Computed values

At the DFT-PBE level, Sb₂RuFeO₆ [C2/m, monoclinic] shows a mean distance from the Sb site to its first shell of neighbours of 2.015 Å.
According to DFT-HSE06, a sheet of Mn2VSbS5 has a largest spin moment on one atom of 4.473 μB.
At the DFT-PBEsol level, cubic AlSb (+2.4% biaxial strain in (111), no Poisson relaxation) shows a mean distance to the nearest neighbour of 2.695 Å, a shortest distance from Al to its first shell of neighbours of 2.695 Å and a longest distance from Al to its first shell of neighbours of 2.720 Å.
According to DFT-r2SCAN, LiScSe₂ [Imma, orthorhombic] has a theoretical band gap of 1.28 eV.
At the DFT-PBE level, La3FeAl2O9 [P-3m1] (+5.4% shear strain between [1-100] and [11-20]) (remark: doubtful) shows a net moment of 0.33 μB per atom.
At the MACE-MPA-0 (machine-learned potential) level, AuAlGa [F-43m] shows an energy of formation of -0.32 eV per atom.
At the DFT-PBE level, HfC [P63mc] shows a lowest optical phonon at the zone centre (negative if imaginary) of 71.07 cm⁻¹.
According to rev-vdW-DF2, a 2D sheet of PbTiS₃ has a mean distance to the nearest neighbour of 2.532 Å, a height between the outermost atoms of 7.378 Å, a lattice constant a of 3.561 Å and a mean distance from the S site to its 3 nearest neighbours of 2.522 Å.
According to DFT-PBEsol, Si2CO6 [C2] (at 2.5 GPa) has a longest distance from O to its first shell of neighbours of 1.613 Å and a change in volume of -2.930 %.
At the DFT-PBEsol level, YCuOS [Pmm2, orthorhombic] (ε_biax = +0.8% in the (001) plane) (remark: doubtful) shows a mean in-plane stress, positive in tension of 1.498 GPa.
At the PBE+D3(BJ) level, WPF [P6̄m2, hexagonal] shows a density of states within about 0.2 eV of the Fermi level of 0.890 states/eV per atom.
According to rev-vdW-DF2, Zr3S2Se2Te2 [C2/m] has a volume of 26.7 Å³ per atom.
At the DFT-PBEsol level, Pt₅Rh₃ [I4/mmm, tetragonal] (ε_biax = -0.5% in the (001) plane) shows a volume of 14.4 Å³ per atom.
According to DFT-PBE, ZrTaSi₂ [Pmm2, orthorhombic] (at 2.5 GPa) has a volume of 16.6 Å³ per atom.
At the DFT-PBE level, YPdCd [F-43m] shows a density of 6.871 g/cm³, a mean distance to the nearest neighbour of 2.891 Å, a lattice constant a of 6.676 Å and a mean distance from the Cd site to its 4 nearest neighbours of 2.891 Å.
According to DFT-PBE, LaNbO₄ [P4̄m2, tetragonal] (lattice fixed to that of LuNbO₄) has a mean distance to the nearest neighbour of 2.140 Å and a mean distance from the La site to its 4 nearest neighbours of 2.268 Å.
At the HSEsol level, Ba₂TiSnO₆ [P4/mmm, tetragonal] (lattice fixed to that of Sr₂TiSnO₆) shows a theoretical smallest direct gap of 3.569 eV.
At the DFT-PBEsol level, Sc₃Y₂N₅ [I4/mmm, tetragonal] (lattice fixed to that of Sc₃In₂N₅) shows a density of states within about 0.2 eV of the Fermi level of 0.032 states/eV per atom.
According to DFT-PBE, WMo3O8 [Cmmm] has a density of 7.379 g/cm³, a mean distance to the nearest neighbour of 1.990 Å, a lattice constant a of 6.996 Å, a lattice constant b of 7.016 Å, a lattice constant c of 5.499 Å and a mean distance from the Mo site to its 6 nearest neighbours of 2.039 Å.
According to MACE-MPA-0 (machine-learned potential), CsCl-type NiBe has a longitudinal speed of sound in a polycrystal of 6.763 km/s, a transverse speed of sound in a polycrystal of 3.762 km/s and an elastic Debye temperature of 600.1 K.
According to PBE+D3(BJ), CuP₂BiSe₆ [P3̄1c, trigonal] (uniaxially strained by +1.5% along [112̄0]) has a lattice constant a of 6.510 Å, a lattice constant c of 12.88 Å, a density of 5.615 g/cm³, a mean distance to the nearest neighbour of 2.328 Å, a shortest distance from P to its first shell of neighbours of 2.214 Å and a longest distance from P to its first shell of neighbours of 2.266 Å. Experiment gives unstrained CuP2BiSe6 (P-31c) a = 6.541, c = 13.263 Å (293 K, diffraction).
According to DFT-PBEsol, BaFe2P2I2 [Immm] (remark: doubtful: the cells may differ in a second way, such as a distortion that only some of them made, so their differences needn't come from the stated change) has an energy of formation of -0.45 eV per atom.
According to DFT-r2SCAN, Sc₂InN₃ [Immm, orthorhombic] (uniaxially strained by -3.6% along [100]) has a static permittivity of 40.1.
According to vdW-DF-cx, cubic Laves phase ZrMo₂ (ε_biax = +0.8% in the (001) plane) has a density of states within about 0.2 eV of the Fermi level of 0.553 states/eV per atom, an energy relative to the unstrained cell of 1.722 meV/atom and a mean in-plane stress, positive in tension of 1.911 GPa.
At the WC level, Cu₂Sb [P4/nmm, tetragonal] (ε_biax = +0.75% in the (001) plane) shows a density of states within about 0.2 eV of the Fermi level of 0.320 states/eV per atom.
At the DFT-r2SCAN level, Pt₂La [Fd3̄m, cubic] (lattice fixed to that of Mg₂La) (remark: doubtful) shows a density of states within about 0.2 eV of the Fermi level of 0.512 states/eV per atom.
At the DFT-r2SCAN level, ordered CsTa₀.₅Nb₀.₅O₃ [Pmm2, orthorhombic] (ε_biax = -2.4% in the (001) plane) shows a theoretical band gap of 2.39 eV.
According to PET-MAD-S 1.6 (machine-learned potential), CaCdBiF [P4/nmm, tetragonal] has a bulk modulus of 47 GPa.
According to r²SCAN+SOC, Ni₃Sn₄ [C2/m, monoclinic] has a density of states within about 0.2 eV of the Fermi level of 0.388 states/eV per atom.
At the DFT-r2SCAN level, wurtzite GaN [P63mc] shows a volume of 11.7 Å³ per atom. As measured, it has a volume of 11.52 Å³/atom (diffraction).
At the PBE+U level, MgAg2CoF7 [Ima2] shows a volume of 13.4 Å³ per atom.
According to DFT-PBEsol, HgZnSeTe [R3m] has a lowest optical phonon at the zone centre (negative if imaginary) of 29.64 cm⁻¹.